Calculated properties

| compound | symmetry | case | measured | functional | remark | result |
|---|---|---|---|---|---|---|
| elpasolite Cl₆Cs₂NaY | - | - | volume 30.97 Å³/atom (diffraction) | SevenNet-l3i5 (machine-learned potential) | - | volume 32.5 Å³ per atom |
| InTaSe4 | P2/c | +2% uniaxial strain along [100], other dimensions held | - | GGA-PBEsol | without LO-TO splitting | highest zone-center phonon frequency 219 cm⁻¹ |
| AsBiIn₃P | Imm2, No. 44 | - | - | r2SCAN50 | - | calculated band gap 1.63 eV |
| Br₃LiSn | P2₁/m, No. 11 | - | - | GGA-PBEsol | - | volume 31.0 Å³ per atom |
| GeAl2O4 | Ama2 | - | - | GGA-PBEsol | - | formation energy -2.45 eV per atom |
| MoNb₃O₆ | R3, No. 146 | - | - | r²SCAN | - | volume 11.3 Å³ per atom |
| LaAu2GeSi | I4mm | - | - | SevenNet-l3i5 (machine-learned potential) | - | bulk modulus 94 GPa |
| Fe₄HfRu | F4̄3m, No. 216 | - | - | r²SCAN | - | lowest optical phonon at the zone centre (negative if imaginary) 148.6 cm⁻¹ |
| NbCo4Al | F-43m | - | - | r²SCAN | - | formation energy -0.08 eV per atom |
| Y2RuSi | P4/mmm | - | - | r²SCAN | - | volume 20.7 Å³ per atom |
| BaCaCu₄Si₄ | Cmmm, No. 65 | - | - | r²SCAN | - | volume 17.5 Å³ per atom |
| 1T-NbTe₂ | - | [11̄00] axis strained uniaxially by -1% | - | HSE06+D3(BJ) | - | density of states within about 0.2 eV of the Fermi level 0.498 states/eV per atom; mean Fermi velocity 5.879 10⁵ m/s; energy relative to the unstrained cell 0.717 meV/atom; uniaxial stress, positive in tension -1.038 GPa |